Co6Sn5Al [Cmmm, orthorhombic], in the ferromagnetic phase / DFT (r2SCAN) / lattice constant a: 4.352 Å / lattice constant b: 13.10 Å / lattice constant c: 6.150 Å / density: 9.224 g/cm³ / mean distance to the nearest neighbour: 2.630 Å
C22H14N2O2S [C2/c] / r2SCAN+D3(BJ) / lattice constant a: 19.05 Å / lattice constant b: 10.90 Å / lattice constant c: 8.418 Å / density: 1.463 g/cm³ / mean distance to the nearest neighbour: 1.175 Å / β of the conventional cell: 105.8 °; vs experiment: a = 19.249, b = 11.102, c = 8.547 Å (single crystal, 293.1 K, single-crystal X-ray diffraction, on the paper's own axes)
C4H20B4Cl2N2O6 [P-1, triclinic] / HSE06+D3 / lattice constant a: 5.258 Å / lattice constant b: 8.564 Å / lattice constant c: 9.149 Å / density: 1.415 g/cm³ / mean distance to the nearest neighbour: 1.152 Å / shortest distance from Cl to its first shell of neighbours: 2.064 Å
tetragonal Nb5Ge3, 5 GPa / DFT (r2SCAN) / lattice constant a: 6.634 Å / lattice constant c: 11.92 Å / density: 8.641 g/cm³ / mean distance to the nearest neighbour: 2.609 Å / shortest distance from Ge to its first shell of neighbours: 2.518 Å / longest distance from Ge to its first shell of neighbours: 2.980 Å; vs experiment: Nb5Ge3 (W5Si3 type, I4/mcm) at ambient pressure: density = 8.55 g/cm³ (X-ray density); Nb5Ge3 (α, Mo5Si3 type, I4/mcm) at ambient pressure: a = 10.148, c = 5.152 Å
CaAu4Sb2 [R-3m, rhombohedral] / DFT (r2SCAN) / lattice constant a: 4.692 Å / lattice constant c: 25.05 Å / density: 11.17 g/cm³ / mean distance to the nearest neighbour: 2.795 Å
Ge3Si3C2 [Pmm2, orthorhombic], -2.4% uniaxial strain parallel to [001] / DFT (r2SCAN) / lattice constant a: 3.545 Å / lattice constant b: 3.588 Å / lattice constant c: 9.861 Å / density: 4.319 g/cm³ / mean distance to the nearest neighbour: 2.130 Å / shortest distance from Si to its first shell of neighbours: 2.018 Å
YScZr6Cu4 [I4mm, tetragonal] / DFT (r2SCAN) / lattice constant a: 4.569 Å / lattice constant c: 22.86 Å / density: 6.510 g/cm³ / mean distance to the nearest neighbour: 2.858 Å
C6H4BBrO2 [C2/c, monoclinic], (001) biaxial strain, ε = -2.25% / HSE06+D3 / lattice constant a: 10.43 Å / lattice constant b: 9.881 Å / lattice constant c: 7.289 Å / density: 2.003 g/cm³ / mean distance to the nearest neighbour: 1.243 Å / shortest distance from H to its first shell of neighbours: 1.080 Å; vs experiment: C6H4BBrO2 (C2/c): a = 10.725, b = 10.068, c = 7.208 Å (120 K, X-ray diffraction, on the paper's own axes)
MgCd6ZnS8 [P-42m], at 4 GPa / hybrid DFT (HSE06) / lattice constant a: 5.688 Å / lattice constant c: 11.39 Å / density: 4.601 g/cm³ / mean distance to the nearest neighbour: 2.414 Å / shortest distance from S to its first shell of neighbours: 2.324 Å / longest distance from S to its first shell of neighbours: 2.502 Å
Sb4TeSe3Cl4 [P3m1], -1.6% biaxial strain in the (0001) plane / HSE06+D3 / lattice constant a: 8.007 Å / lattice constant c: 6.391 Å / density: 4.649 g/cm³ / mean distance to the nearest neighbour: 2.676 Å / shortest distance from Cl to its first shell of neighbours: 2.590 Å / longest distance from Cl to its first shell of neighbours: 3.075 Å
hexagonal Co2Ge / DFT (r2SCAN) / lattice constant a: 3.957 Å / lattice constant c: 4.942 Å / density: 9.441 g/cm³ / mean distance to the nearest neighbour: 2.347 Å; vs experiment: a = 3.917, c = 5.045 Å (NiAs type), density = 8.91 g/cm³ (hexagonal, theoretical)
Tl2MnSnTe4 [I-42m, tetragonal] / DFT (r2SCAN) / lattice constant a: 8.644 Å / lattice constant c: 7.132 Å / density: 6.811 g/cm³ / mean distance to the nearest neighbour: 2.978 Å / shortest distance from Mn to its first shell of neighbours: 2.781 Å / longest distance from Mn to its first shell of neighbours: 2.781 Å; vs experiment: a = 8.45 Å
RuCo6Ag3 [P3m1, trigonal], +3.6% uniaxial strain parallel to [1-100] / DFT-PBEsol / lattice constant a: 2.693 Å / lattice constant c: 21.02 Å / density: 10.04 g/cm³ / mean distance to the nearest neighbour: 2.467 Å / shortest distance from Co to its first shell of neighbours: 2.364 Å / longest distance from Co to its first shell of neighbours: 2.742 Å
β-KrF2 / HSE06+D3 / lattice constant a: 4.652 Å / lattice constant c: 5.852 Å / density: 3.194 g/cm³ / mean distance to the nearest neighbour: 1.878 Å / shortest distance from Kr to its first shell of neighbours: 1.878 Å / longest distance from Kr to its first shell of neighbours: 1.878 Å; vs experiment: a = 4.585, c = 5.827 Å (193 K); KrF2 (solid): density = 3.24 g/cm³
HfRuRhIn [P-43m, cubic], (111) biaxial strain, ε = +3% / DFT (r2SCAN) / lattice constant a: 6.506 Å / density: 12.01 g/cm³ / mean distance to the nearest neighbour: 2.718 Å / shortest distance from Ru to its first shell of neighbours: 2.690 Å / longest distance from Ru to its first shell of neighbours: 2.843 Å / strain normal to the (111) plane: -1.865 %
NiPdIn2 [Pmmm, orthorhombic], ordered Pmmm structure / DFT (r2SCAN) / lattice constant a: 3.205 Å / lattice constant b: 4.530 Å / lattice constant c: 13.50 Å / density: 10.04 g/cm³ / mean distance to the nearest neighbour: 2.715 Å